Calculated properties

crystal; space group; system; experiment; functional; remark; result
beta-TeO2; -; -; refractive index = 2.18 (tellurite, orthorhombic, at 671 nm); HSE06+BSE; -; RI at 589 nm (incl. excitons) 2.365
trigonal ordered In0.5Sc0.5N; No. 164; P-3m1 ordering, 50% unlike pairs; -; DFT (r2SCAN); -; mean atomic volume 14.1 Å³ per atom
antiperovskite Sr3GeO; No. 62; +1.5% (001) biaxial strain, out-of-plane dimension fixed; -; sX-LDA; -; calculated smallest direct gap 0.489 eV
NiAg4; Immm; -; -; DFT (r2SCAN); -; θ_D from elastic constants 227.6 K
2H-NbS2; P63/mmc; -; -; DFT (r2SCAN); -; electronic density of states near the Fermi level (within about 0.2 eV) 0.891 states/eV per atom
hexagonal FeN3O3Br; No. 186; at p = 1 GPa; -; DFT (LDA); doubtful; conduction-band effective mass 4.12 mₑ
monoclinic C10O10Mn2; No. 15; in the C10O10Tc2 lattice; -; rVV10; doubtful; conduction-band effective mass 4.06 mₑ
rhombohedral Re3VS4Te4; No. 160; -; -; MACE-MPA-0 (machine-learned potential); -; "modulus of rigidity (Hill average) 33.97 GPa; E_Hill 88.87 GPa; C11 126.2 GPa; C12 57.30 GPa; C13 52.44 GPa; C33 118.3 GPa"
sulvanite Cu3VS4; P-43m; -; -; optB88-vdW; -; conduction-band effective mass 1.74 mₑ
Rh5NiAl6; Cmmm; -; -; DFT (r2SCAN); -; calculated electronic band gap 0.00 eV
hexagonal MoSe2; No. 187; -; MoSe2 (P63/mmc): electron mass = 0.8 m_e (monolayer); SOGGA11; -; conduction-band effective mass 0.68 mₑ
cubic perovskite LaGaO3; -; -; LaGaO3 (Pnma): volume = 11.78 Å³/atom (diffraction); WC; -; mean atomic volume 11.8 Å³ per atom
monoclinic Hf3V4N7; No. 12; -; -; DFT (r2SCAN); -; mean atomic volume 10.2 Å³ per atom
cubic Rh7Ag; No. 225; (001)-plane biaxial strain: +1.2%; -; DFT (PBEsol); -; mean atomic volume 14.0 Å³ per atom
trigonal Ti2Ni4ZnAl; No. 164; [1-100] axis strained uniaxially by -2.4%; -; DFT (r2SCAN); -; strain averaged over the two transverse directions 0.816 %
trigonal Ta2WN3; No. 143; (0001)-plane biaxial strain: -3%; -; DFT (r2SCAN); -; strain component in the direction normal to (0001) 2.131 %
tetragonal ordered In0.875Ga0.125Sb; No. 115; [110] axis strained uniaxially by +1.6%; -; DFT (r2SCAN); -; calculated electronic band gap 0.00 eV
rhombohedral Mo2Hf2C3; No. 160; -; -; DFT (PBEsol); -; mean atomic volume 12.4 Å³ per atom
monoclinic Fe3Mn2Pt4Ni3; No. 10; -; -; DFT (PBEsol); doubtful; magnetization M 1.00 μB per atom
Ge5Se7; C2/m; +3% uniaxial strain along [100]; -; DFT (PBEsol); -; "electronic density of states near the Fermi level (within about 0.4 eV) 0.358 states/eV per atom; E_strained − E_unstrained 2.501 meV/atom; uniaxial stress (+ tensile, − compressive) 1.250 GPa"
trigonal MgCu5S5Se; No. 156; (0001)-plane biaxial strain: -0.75%; -; PBEsol+DMFT; -; calculated electronic band gap 0.00 eV
UAu2Sn; R-3m; +2.25% uniaxial strain along [1-100]; -; v2-sregTM; -; "electronic density of states near the Fermi level (within about 0.4 eV) 0.706 states/eV per atom; highest spin moment of any atom 2.421 Bohr magnetons"
CoNiSi2; Pmc21; -0.5% biaxial strain in the (001) plane; -; r²SCAN+rVV10; -; electronic density of states near the Fermi level (within about 0.2 eV) 0.312 states/eV per atom
hexagonal PtCu6In; No. 187; at p = 5 GPa; -; DFT (r2SCAN); -; volume strain ε_V -2.917 %
orthorhombic Hf4Pd4BiSb3; No. 42; -; -; rVV10; -; E_f -0.40 eV atom⁻¹
BaCu2Si; R3m; -; -; hybrid DFT (HSE06); -; "electronic density of states near the Fermi level (within about 0.2 eV) 0.422 states/eV per atom; ⟨v_F⟩ 4.988 10⁵ m/s"
tetragonal NbMo8; No. 139; -; -; MACE-MPA-0 (machine-learned potential); -; K_0 304 GPa
URh2Si2; P4/nmm; -; -; PET-OMat-S (machine-learned potential); -; lowest optical phonon frequency at Γ (imaginary shown as negative) 57.71 cm^-1
CrB-type MnB; -; (010)-plane biaxial strain: -0.8%; unstrained MnB (Cmcm): saturation moment per atom = 0.77 μB (10 K, vibrating-sample magnetometry); DFT (PBEsol); -; magnetization M 0.80 μB per atom
monoclinic SnCdSSe; No. 10; -2.4% (001) biaxial strain, out-of-plane dimension fixed; -; DFT (r2SCAN); -; "E_strained − E_unstrained 13.84 meV/atom; mean in-plane stress σ_∥ (positive = tensile) -3.856 GPa"
tetragonal Ta8Pb; No. 139; -; -; hybrid DFT (HSE06); -; mean atomic volume 18.7 Å³ per atom
monoclinic Mg3Nb2S8; No. 12; -; -; SevenNet-l3i5 (machine-learned potential); -; lowest optical phonon frequency at Γ (imaginary shown as negative) 74.01 cm^-1